- TlGaSeTe (R3m), +3.6% shear strain between [1-100] and [0001]: PBE+D3(BJ) mean nearest-neighbour (NN) spacing 2.654 Å, shortest bond length from Ga to its first coordination sphere 2.566 Å, maximum first-shell bond length around gallium 2.630 Å
- Ga4Al3As6Bi (I-4m2): MACE-MPA-0 (machine-learned potential) second-order elastic constant C44 37.05 GPa, ν_VRH 0.310, longitudinal acoustic velocity (polycrystalline average) 4.495 km s⁻¹, polycrystalline shear wave velocity 2.359 km s⁻¹, ΘD (elastic) 269.4 K
- orthorhombic LaO4Ta, +1.5% (001) biaxial strain: PBE (remark: doubtful) me* 1.49 m_0
- Al5MoTi2 (Pmm2): PBEsol formation energy -0.33 eV/atom
- CdMgTe3Zn (P3m1): SevenNet-l3i5 (machine-learned potential) Voigt–Reuss–Hill shear modulus 13.88 GPa, E_VRH 36.93 GPa, second-order elastic constant C11 58.12 GPa, second-order elastic constant C12 26.78 GPa, second-order elastic constant C13 22.94 GPa, second-order elastic constant C33 64.86 GPa
- Ba2TiPbO6 (P4/mmm): SevenNet-l3i5 (machine-learned potential) (remark: without LO-TO splitting) highest Γ-point phonon frequency 628 cm^-1
- AlBi2FeO6 (R3), (0001) plane strained biaxially by +1.5%, remaining dimensions unchanged: LDA (remark: doubtful) hole conductivity effective mass (directional harmonic mean) 7.318 m_0
- TiPd6Ge3Si3 (P-6m2): r2SCAN net magnetic moment μ 0.09 μB per atom
- Co2FeTe4 (C2/m), at 5 GPa: PBE maximum first-shell bond length around tellurium 2.618 Å, relative volume change -5.627 %
- CoAu2AgSn4 (P2/m), +0.5% uniaxial strain along [010]: PBEsol lattice parameter a 5.406 Å, b 4.174 Å, cell parameter along the c axis 7.328 Å, density 10.40 g cm⁻³, mean nearest-neighbour (NN) spacing 2.651 Å, shortest bond length from Ag to its first coordination sphere 2.703 Å
- HgZnSSe (R3m), -2.4% uniaxial strain along [0001]: Stillinger-Weber (force field) volume 23.6 Å³ per atom
- HfS2Se2Zr, 2D slab, in-plane εxx = εyy = +3%: PBE mean nearest-neighbour (NN) spacing 2.621 Å, thickness between the outermost atoms 2.928 Å, shortest bond length from Se to its first coordination sphere 2.709 Å, maximum first-shell bond length around selenium 2.739 Å
- CuGaO6Sn2 (Pmm2): LDA electronic DOS in a window of about ±0.2 eV centered on the Fermi energy 0.179 states/eV per atom, maximum local spin moment 0.001 Bohr magnetons, DOS spin polarization near EF -39.79 %
- O3SrTi (P4mm): MACE-MPA-0 (machine-learned potential) volume 12.3 Å³ per atom; vs experimental value: O3SrTi (Pm-3m): volume 11.85 Å³/atom (diffraction)
- HfGeSi2O8 (I-4m2), -1% biaxial strain in the (001) plane: PBEsol hole conductivity effective mass (directional harmonic mean) 1.905 m_0, direction-averaged in-plane stress σip (positive for tension) -3.710 GPa
- MoO2, 2D slab: PBE VBM depth below vacuum 6.65 eV
- AsCoO2Sr (P4/mmm): revPBE net magnetic moment μ 0.37 μB per atom
- Ge2Sb2Te5 (Cm), -2% (001) biaxial strain: PBE volume 31.2 Å³ per atom
- ordered In0.5Ga1.5O3 (R3): PBE formation energy -1.73 eV/atom
- AlAs2Ga3Sb2 (Cm): PBE volume 27.0 Å³ per atom
- MoO6Re (P4/nmm): WC (remark: doubtful) electronic DOS in a window of about ±0.4 eV centered on the Fermi energy 0.153 states/eV per atom
- GeHf (Fm-3m): PBE formation energy -0.60 eV/atom
- 2H-Se2W, +1.5% [1-100]/[0001] shear strain: PBE+D3(BJ) (remark: doubtful) me* 0.45 m_0
- B1 PbS: GW (G0W0@PBE) calculated smallest valence-to-conduction band gap at the same k-point 0.764 eV; vs experimental value: smallest direct gap 0.41 eV (rocksalt, 300 K)
- OSn (Pmn2_1): rev-vdW-DF2 (remark: without LO-TO splitting) highest Γ-point phonon frequency 473 cm^-1
- ordered Sn0.375Si0.625 (C2/c): PBEsol calculated smallest valence-to-conduction band gap at the same k-point 0.495 eV
- CdS (P3_121): PBE formation energy -0.52 eV/atom; vs experimental value: CdS (P63mc): formation enthalpy -161.9 kJ/mol (single crystal, 298 K)
- In5PAs4 (R3m): r2SCAN calculated smallest valence-to-conduction band gap at the same k-point 0.262 eV
- ordered Ni2Ge0.5Si0.5 (P-6m2), at 2.5 GPa: PBEsol electronic DOS in a window of about ±0.2 eV centered on the Fermi energy 0.570 states/eV per atom
- BiGaIr2 (P-6m2): PBE calculated Eg 0.00 eV
- Sr2PdO3 (Immm), +3.6% biaxial strain in the (001) plane, other dimensions held: PBE ΔE vs. the undeformed cell 25.41 meV/atom, direction-averaged in-plane stress σip (positive for tension) 6.806 GPa
- C5Nb2Ta2W (R-3m): LAK electronic DOS in a window of about ±0.2 eV centered on the Fermi energy 0.346 states/eV per atom